{"formula": "tetragonal Rb2Al2PbSn", "sg": "P4mm, no. 99", "case": "sheared by +6.75% between the [110] and [001] axes", "xc": "PBEsol", "strain energy per atom [meV/atom]": 4.264, "shear stress τ [GPa]": 0.625}
{"formula": "monoclinic AlIr2Cu21", "sg": "P2/m, no. 10", "xc": "PBEsol", "N(E) within ~0.4 eV of E_F [states/eV per atom]": 0.376}
{"formula": "delta-Al3Ni2", "xc": "rSCAN", "N(E) within ~0.2 eV of E_F [states/eV per atom]": 0.239}
{"formula": "tetragonal CaAg2Si2", "sg": "I4/mmm, no. 139", "xc": "vdW-DF-C09", "N(E) within ~0.2 eV of E_F [states/eV per atom]": 0.275}
{"formula": "tetragonal VRu3", "sg": "I4/mmm, no. 139", "xc": "AM05", "N(E) within ~0.2 eV of E_F [states/eV per atom]": 1.132, "Fermi-surface average of v_F [10⁵ m/s]": 4.156}
{"formula": "monoclinic YIrAgAl5", "sg": "C2/m, no. 12", "case": "uniaxial strain ε = -1% along [010]", "xc": "SevenNet-0 (machine-learned potential)", "cell volume per atom [A^3/atom]": 18.4}
{"formula": "C7H7NO2S4", "sg": "P21/c", "case": "at 3 GPa", "measured": "C7H7NO2S4 (P21/c) at ambient pressure: volume = 11.97 Å³/atom (100 K, diffraction)", "xc": "r²SCAN+D3(BJ)", "cell volume per atom [A^3/atom]": 10.4}
{"formula": "monoclinic TaCl3Br", "sg": "C2/m, no. 12", "xc": "SevenNet-0+D3(BJ) (machine-learned potential)", "cell volume per atom [A^3/atom]": 26.1}
{"formula": "trigonal CdHgZnS3", "sg": "P3m1, no. 156", "xc": "PBEsol", "cell volume per atom [A^3/atom]": 23.1}
{"formula": "rocksalt barium sulfide", "sg": "Fm-3m, no. 225", "case": "(111) biaxial strain, ε = +0.8%", "measured": "unstrained BaS (Fm-3m): static permittivity = 11.3", "xc": "PBEsol", "static ε_r": 14.8}
{"formula": "2H-strontium nickelate", "case": "under 9 GPa pressure", "xc": "G0W0+BSE", "remark": "doubtful: the differences between the cells may be largely numerical noise or rounding", "lowest photon energy hν with α ≥ 10 μm⁻¹ [eV]": 3.292}
{"formula": "rhombohedral Zn2Ga3AlO8", "sg": "R-3m, no. 166", "case": "sheared by +3.6% between the [1-100] and [0001] axes", "xc": "r2SCAN", "average nearest-neighbor distance [Å]": 1.947, "d_min(Ga–first shell) [Å]": 1.971, "longest Ga bond length in the first coordination shell [Å]": 2.012}